Simulation summary

When Mo₃O₈Zn₂ (P6₃mc) is calculated with r2SCAN+D3, the E_f is -2.0 eV/atom.
When RbSb (P2₁2₁2₁) is calculated with optB86b-vdW, the E_f is -0.5 eV/atom. In the lab, it shows a formation enthalpy of -0.5182 eV/atom (298.15 K, National Bureau of Standards selected value).
When Ge₂Na₂Se₆Zn (I4/mcm) is calculated with AM05, the E_f is -0.6 eV/atom.
When buetschliite (C₂CaK₂O₆) is calculated with revPBE, the E_f is -1.9 eV/atom.
We ran revPBE on D024 Ni₃Ti and found that its E_f is -0.5 eV/atom. Experimentally, it has a formation enthalpy of -169 kJ/mol, or -0.437 eV per atom (by direct synthesis calorimetry).
When EuPd₂Si₂ (I4/mmm) is calculated with DFT-HSE06, the E_f is -0.8 eV/atom.
When mullite-type BiMn₂O₅ is calculated with BEEF-vdW, the E_f is -1.6 eV/atom.
We ran DFT-PBE on cubic ClNaO₃ and found that its E_f is -0.7 eV/atom. Measurements on it find a formation enthalpy of -365.8 kJ/mol (298 K).
When B-type O₃Sm₂ is calculated with optB86b-vdW, the E_f is -3.6 eV/atom. Experiment gives it a formation enthalpy of -1823 kJ/mol (monoclinic, 298 K).
When delafossite CuLaO₂ (R3̄m) is calculated with vdW-DF3-opt2, the E_f is -2.5 eV/atom.
When CuFeSe2 (P-42m) is calculated with r2SCAN+rVV10, the E_f is -0.4 eV/atom.
When spinel CdCr₂Se₄ (Fd3̄m) is calculated with rev-vdW-DF2, the E_f is -0.5 eV/atom.